DFT results

- monoclinic AlInLi2Te4 (C2): an optimally tuned hybrid with spin-orbit coupling calculated energy gap 3.01 eV
- Zn2GeSe4 (I-42m), start: r²SCAN: GW (G0W0 from r2SCAN) calculated energy gap 2.86 eV
- monoclinic magnesium tungsten oxide (C2/m): hybrid DFT (HSE06) calculated energy gap 5.90 eV; vs expt.: MgWO4 (wolframite, monoclinic, P2/c): band gap = 4.06 eV
- cubic O54RuZr26 (Fm-3m): hybrid DFT (HSE06) calculated energy gap 4.03 eV
- AgAlGeSe4 (I-4): DD-RSH-CAM with spin-orbit coupling calculated energy gap 2.76 eV; vs expt.: AgAlGeSe4 (phase not stated): optical gap = 2.02 eV (298 K)
- Ag8InAl7Te16 (I-4): HSEsol calculated energy gap 1.90 eV
- PrVO4 (P21/c): hybrid DFT (HSE06) (remark: 4f levels left out) calculated energy gap 5.10 eV; vs expt.: PrVO4 (I41/amd): band gap = 3.06 eV (optical absorption)
- BeAl2SiN4 (I-42m): hybrid DFT (HSE06) calculated energy gap 4.69 eV
- wurtz-stannite Cu2HgS4Si: an optimally tuned hybrid with spin-orbit coupling calculated energy gap 1.90 eV
- antifluorite potassium monoxide: r2SCAN+rVV10 calculated energy gap 2.22 eV
- tetragonal Ag2CdS4Si (I-42m): hybrid DFT (HSE06) calculated energy gap 2.14 eV; vs expt.: Ag2CdS4Si (Pmn21): band gap = 2.56 eV (powder, diffuse reflectance)
- Na2Zn2C12O12·2H2O (P21/c): DFT (r2SCAN) calculated energy gap 3.56 eV
- monoclinic Cu8GaIn7S8Se8 (C2): HSEsol calculated energy gap 1.12 eV
- monoclinic BaS2Sn (P2_1/c): DFT (r2SCAN) calculated energy gap 1.99 eV; vs expt.: band gap = 2.4 eV (monoclinic)
- monoclinic AgGaSSe (Cc): DD-r2SCANH with spin-orbit coupling calculated energy gap 2.11 eV; vs expt.: AgGaSSe (alloy, I-42d): band gap = 2.33 eV (nanostructure, UV-vis absorption edge extrapolation)
- gamma′-AlPt3: DFT (r2SCAN) calculated energy gap 0.00 eV